Simulation summary

According to HSE06, hollandite-type KAlTi3O8 (Cm) has a calculated E_gap of 4.27 eV. According to r2SCAN, In2AlP3 (Imm2) has a volume per atom of 23.8 Å^3/atom. At the Boltzmann equation in r²SCAN+U level, Ni2Mn3O8 (R-3m) (temperature: 300) shows a mean relative phonon linewidth at room temperature (BTE, r2SCAN+U) of 0.97 % and a proportion of κ_lat due to intermode phonon tunnelling at room temperature (Boltzmann transport, r²SCAN+U) of 1.96 %. At the r2SCAN level, Fe5Al2Si (I4/mmm) shows a maximum atomic magnetic moment μ_max of 2.72 μ_B, a saturation magnetization of 0.00 T, an abs(P(EF)) of 0.00 % and a lowest energy among non-FM spin configurations, referenced to FM of -19 meV per magnetic atom. At the r²SCAN+U level, pyrochlore Lu2V2O7 shows a min. optical phonon freq. (Γ point) of 35 cm-1. According to Boltzmann equation in r²SCAN+rVV10, Y5AuTe4 (I4/m) has a relative coherence contribution to the lattice thermal conductivity at room temperature (BTE, r2SCAN) of 2.70 % and a mean phonon Γ/ω at room temperature (r2SCAN BTE) of 0.96 %. At the HSE06 level, LuInO3 (R-3) shows a phonon thermal conductivity along a at room temperature from the BTE with HSE06 force constants of 11.08 W m⁻¹ K⁻¹, a HSE06 phonon thermal conductivity in the b direction at room temperature from Boltzmann transport theory of 11.08 W m⁻¹ K⁻¹, a c-axis lattice thermal conductivity at room temperature from the Boltzmann transport equation with HSE06 of 11.01 W m⁻¹ K⁻¹, a κ-weighted median phonon MFP (HSE06, BTE, 300 K) of 146.7 nm, an isotopically pure mean κL at room temperature (HSE06, BTE) of 11.06 W m⁻¹ K⁻¹ and a 4-phonon scattering normalised by total scattering for heat-transporting modes at room temperature (phonon Boltzmann equation, HSE06 hybrid DFT) of 4.0 %. According to r2SCAN, Ti5N2 (C2/c) has a r2SCAN superconducting coherence length in the clean limit of 1271 nm, a London penetration depth λL in the clean limit of 110 nm, a λep⟨(ħω)²⟩ with the r²SCAN functional of 432 meV² and an α²F-weighted log-average phonon energy from r2SCAN of 28.5 meV. At the r2SCAN level, the (11-1) BaSnI4 surface (P2/c) shows a VBM depth below vacuum of 6.09 eV. At the r2SCAN level, Cu3AsSeS3 (Cm) shows a mass per unit volume of 4.84 g/cm3, an energy relative to the most stable decomposition products of 33 meV per atom, a cohesion energy of 3.50 eV atom⁻¹ and a density of states at the Fermi energy of 0.09 per eV per atom. At the r²SCAN+rVV10 level, Sc4CoTe (Pnma) shows a mass per unit volume of 4.91 g/cm3, an energy relative to the most stable decomposition products of 18 meV per atom, a cohesion energy of 4.62 eV atom⁻¹ and a density of states at the Fermi energy of 0.76 per eV per atom. At the harmonic phonons (r²SCAN+U, with PBEsol+U's Born charges) level, alpha-manganese(II) molybdate (C2/m) shows a lowest q = 0 optical phonon wavenumber at the r2SCAN+U level (negative for an unstable mode) of 19 cm-1, a max. phonon frequency at q = 0 (r2SCAN+U, without NAC) of 951 cm-1, a min ωph(q) over cell-doubling q (r2SCAN+U, < 0 if imaginary) of -39 cm-1, a largest imaginary phonon frequency (r2SCAN+U, reported as negative, 0 if none) of -39 cm-1 and a highest lattice vibrational frequency from r2SCAN with a Hubbard U correction of 986 cm-1. As measured, it has a highest zone-centre phonon of 944 cm⁻¹ (powder, Raman spectroscopy). At the r²SCAN, from the optical spectrum level, CuV2Te4 (Pm) shows an intraband plasma frequency of 2.19 eV. According to r²SCAN+rVV10, RhSnTe (P2_1/c) has a mass per unit volume of 8.66 g/cm3, an energy relative to the most stable decomposition products of -25 meV per atom and a cohesion energy of 4.48 eV atom⁻¹. At the r2SCAN level, Zn2GeSe4 (I-42m) shows a heat of formation of -0.61 eV atom⁻¹. At the r²SCANh, of the electrons alone, at long wavelengths level, monoclinic zinc molybdenum oxide shows a double refraction of 0.215 and a refractive index n of 2.248.